Experiment gives Li2AuSb (F-43m) a volume of 16.71 Å³/atom (diffraction).
Q: What does DFT (r2SCAN) give for Li2AuSb (F-43m)?
A: The volume per atom is 17.6 Å³ per atom.

Q: What does DFT (r2SCAN) give for BaIn2Al2 (I4/mmm)?
A: The volume per atom is 26.6 Å³ per atom.